Simulation summary

* K2LuYO4 in P2/m: r2SCAN meta-GGA density 5.40 g/cm³, cohesive energy 5.70 eV/atom
* MgZrN2 in P3m1: r2SCAN meta-GGA shear modulus 73.7 GPa, Young's modulus 194 GPa
* Ge: germanium with 2 C added and 3 Ge removed, structure e48753: our DFT code (PBEsol) energy from the start -0.03 eV
* Ce3In intermetallic in Pm-3m, (100) surface plane: GGA-PBE surface energy 0.99 J/m2
* RbLaS2 (rubidium lanthanum sulfide) in R-3m: HSE06 hybrid DFT theoretical band gap 3.50 eV; vs measured: RbLaS2 (R-3m): band gap = 3.84 eV (doped, band edge in photoluminescence excitation)
* Ta7Mo2Pb intermetallic in P4/nmm: r2SCAN+rVV10 density 14.94 g/cm³, cohesive energy 7.37 eV/atom, states at Fermi level 0.85 per eV per atom
* ZrSnTe in P4/nmm: r2SCAN meta-GGA net moment 0.00 μB/atom
* NiPtBe2 intermetallic in Fm-3m, (110) surface plane, no spin: GGA-PBE work function 5.20 eV
* HfCuSi (hafnium copper silicide) in Pnma: r2SCAN meta-GGA mean surface energy of the equilibrium shape 1.99 J/m², share of the equilibrium shape on its main form of face 29 %, flatness of the equilibrium shape 1.01, elongation of the equilibrium shape 1.02, sphericity of the equilibrium shape 0.95, formation energy of a 5 nm particle -0.405 eV per atom
* ScNbO4 (scandium niobium oxide) in P21/c, no spin: r2SCAN meta-GGA volume 11.9 Å³/atom
* (0001) PbGeO3 surface in R-3, against: CdTe: HSE06, with the vacuum from r2SCAN+rVV10 ionisation energy by HSE06 5.20 eV, electron affinity by HSE06 1.33 eV
* YI3 (yttrium iodide) in R-3, (0001) surface plane: r2SCAN+D4 surface energy 0.07 J/m2
* Cs2LiAlCl6 (cesium lithium aluminum chloride) in Fm-3m: r2SCAN+rVV10 energy of formation -2.17 eV/atom
* +1.2% strained Pt3Sn/Ir(111) surface at 150 °C: VASP (RPBE) d-band centre -2.45 eV, lowest exchange energy with the second layer 0.71 eV, CO adsorption energy -0.867 eV, M-CO stretch of atop CO 473 cm⁻¹
* Ge:P (30 nm, 2×10¹⁹ cm⁻³) on Ge:Ga (1×10¹⁷ cm⁻³) after 680 °C/1300 s annealing: VASP (LDA) active dopant at the surface 1.76 10¹⁹ cm⁻³
* ZnMo2O7 (zinc molybdenum oxide) in P21: r2SCAN meta-GGA volume 16.9 Å³/atom